Computed values

compound; symmetry; case; theory; remark; result; experimental value
La2Pd4Zn3In; P-4m2; neutral Pd vacancy (site 2 of 3), 30-atom cell, from the pure elements; PET-MAD-S 1.6 (machine-learned potential); -; defect formation energy 1.3 eV; -
CuMo(110) surface; P4/mmm; 5.4 Å film; optB86b-vdW; -; computed band gap 0.0 eV; -
Cu4BaO4; P4/nbm; Rb at the Ba position (RbBa), 1 in 4; HSEsol; -; "net spin moment of the cell 9 μB; largest spin moment on one atom 0.447 μB"; -
SnRhY2(100) surface; P2_1/m; 5.8 Å film; HISS; -; density of states within about 0.2 eV of the Fermi level 0.584 states/eV per atom; -
Sc3NiGa3Ge2; P31m; -; r2SCAN; -; "lattice constant a 6.652 Å; lattice constant c 3.939 Å"; -
AlAgCoTi(110) surface; P4mm; 16.1 Å film; PBEsol; -; density of states within about 0.2 eV of the Fermi level 0.817 states/eV per atom; -
Ni2Ti3HfSi4; Amm2; -; PBEsol; -; computed band gap 0.0 eV; -
strontium metasilicate (SrSiO3); Pm-3m; Cu at the Si position (CuSi), 1 in 8; AM05; doubtful: the moment doesn't fit the electron count, so bands are partly filled on this k-mesh; "net spin moment of the cell 2.072 μB; largest spin moment on one atom 0.837 μB"; -
ordered Cd0.25Zn0.75O; P2_1; neutral Cd vacancy defect (VCd), 32-atom cell; r2SCAN; -; "mean outward shift of the defect site's first shell of neighbours 0.177 Å; largest shift of a host atom 0.565 Å"; -
AlSbSe4; C2/m; neutral Sb vacancy defect (VSb), 36-atom cell; rVV10; -; density of states within about 0.4 eV of the Fermi level 0.288 states/eV per atom; -
Ge9C; R3m; -; HSE06; -; computed band gap 0.0 eV; -
ZnIn2GeN4; I-42m; (100) surface, 9.5 Å film; HSE06; -; computed smallest direct gap 0.212 eV; -
VHfO4; P2/c; neutral O vacancy defect (Va_O) (4-fold site), 24-atom cell, from the pure elements; HSE06; doubtful: it includes the strain energy of another functional's geometry; defect formation energy 4.9 eV; -
C11b AlCr2; I4/mmm; Zn at the Al position (ZnAl), 1 in 9; r²SCAN+rVV10; -; substitution energy 0.9 eV; -
europium orthoniobate (EuNbO4); C2/c; Hf at the Eu position (HfEu), 1 in 4; r2SCAN; -; "density of states within about 0.4 eV of the Fermi level 0.193 states/eV per atom; spin polarisation near the Fermi level 100 %; net spin moment of the cell 19 μB; largest spin moment on one atom 6.097 μB"; -
Sc3Te4; Cmmm; Zr at the Sc position (ZrSc) (site 1 of 2), 1 in 12; PBEsol; -; substitution energy 0.9 eV; -
Ba2SiSe4; P2_1/m; -; HSE06; -; "lattice constant a 6.999 Å; lattice constant b 7.075 Å; lattice constant c 9.223 Å"; a = 9.18, b = 7.03, c = 6.87 Å (on the paper's own axes)
InTi2N MAX phase(10-10) surface; -; 13.2 Å film; HSE06; -; work function 3.6 eV; -
CoK3N6O12; Fm-3; neutral H at an interstitial site (H_i), 44-atom cell; DSH; doubtful; computed widest gap near the Fermi level 5.237 eV; -
ordered ZnS0.25Te0.75; P3m1; Bi at the Te position (BiTe) (site 2 of 3), 1 in 12; HSE06; doubtful: it includes the strain energy of another functional's geometry; substitution energy 2.2 eV; -
Pt2SnZrS8; P3m1; neutral Li at an interstitial site (Li_i), 36-atom cell, from the pure elements; r²SCAN+rVV10; -; defect formation energy -1.8 eV; -
Ge2Si(110) surface; Cmc2_1; 11.8 Å film, hydrogen-capped; LDA; -; electron affinity 3.5 eV; -
HgAg2SiS4; Pmn2_1; Sb at the Hg position (SbHg), 1 in 4; HSE06; doubtful: it includes the strain energy of another functional's geometry; substitution energy 1.3 eV; -
Sn2HfGeO8(010) surface; Cmmm; 10.0 Å film; HISS+SOC; -; electron affinity 5.1 eV; -